Computed values

compound  symmetry  system  theory  remark  result  experiment
ordered Cd0.25Zn0.75O  Amm2, orthorhombic  keeping the MgZn3O4 lattice  M08-SO  -  calculated band gap 4.56 eV  Cd0.25Zn0.75O (alloy, P63mc): band gap = 2.46 eV (film, near-band-edge luminescence)
CoHf2V3  R-3m, rhombohedral  uniaxial [11-20] strain of -2%  DFT-r2SCAN  -  volume 15.3 Å³/atom  -
BaCa6KLa3Sr  I4mm, tetragonal  -  DFT-PBEsol  -  density of states within about 0.4 eV of the Fermi level 1.457 states/eV per atom; shear modulus (Hill average) 8.54 GPa; Young's modulus (Hill average) 21.63 GPa; elastic constant C11 31.66 GPa; elastic constant C12 3.73 GPa; elastic constant C13 13.58 GPa  -
CsIF6  R-3  -1% biaxial strain in the (10-10) plane  DFT-PBEsol  -  volume 19.3 Å³/atom  -
Pt2S8Se2Sn3  P3m1, trigonal  uniaxial [11-20] strain of -1%  r2SCAN+D3(BJ)  -  energy relative to the unstrained cell 0.936 meV/atom; uniaxial stress, positive in tension -1.373 GPa  -
In2CuGa3O6  C2/m  -  DFT-PBEsol  without LO-TO splitting  highest zone-center phonon frequency 622 cm-1  -
gamma′-Ni3Ti  -  -  RPA@r2SCAN  -  formation energy -0.42 eV/atom  Ni3Ti (DO24, P63/mmc): formation enthalpy = -140 kJ/mol
AgVO3  R-3  -  MACE-MPA-0 (machine-learned potential)  -  highest zone-centre vibration of the computed cell 753.1 cm⁻¹  -
Al2CaGe2O8  P-3, trigonal  -  SCAN  -  mean electron effective mass 0.44 m_e  -
C3MoTa2W  R3m, rhombohedral  -  HISS+SOC  -  calculated band gap 0.00 eV  -
AsBeNa  P63/mmc, hexagonal  -  PBEsol+D3(BJ)  -  calculated band gap 1.26 eV  -
NiSi2Sr  R3m, rhombohedral  -  DFT-r2SCAN  -  density of states within about 0.2 eV of the Fermi level 0.306 states/eV per atom; mean Fermi velocity 4.874 10⁵ m/s; Drude plasma energy (mean over directions) 3.580 eV; Drude plasma energy (in the basal plane) 4.061 eV; Drude plasma energy (along c) 2.338 eV; resistivity times mean free path, ρλ (mean over directions) 25.57 10⁻¹⁶ Ω m²  -